[r2SCAN meta-GGA] Y3SnS2 (P-3m1): nearest neighbours (Y–S) = 2.79 Å, nearest neighbours (Y–Sn) = 3.07 Å
[r2SCAN meta-GGA] YPd5Sn (P4/mmm): field gradient Vzz (Y) = -1.19 ×10²¹ V/m², field gradient's asymmetry (Y) = 0.00, field gradient Vzz (Sn) = -3.50 ×10²¹ V/m², field gradient's asymmetry (Sn) = 0.00
[r2SCAN meta-GGA] Hf3Rh5 (Cmmm): volume = 16 Å³/atom; vs experimental value: Hf3Rh5 (Pbam): volume = 15.90 Å³/atom (diffraction)
[r2SCAN meta-GGA] NiCu4Au5 (P4/mmm): colour CIELAB (L*) = 84, colour CIELAB (a*) = 1, colour CIELAB (b*) = 9, colour CIELAB (C*) = 9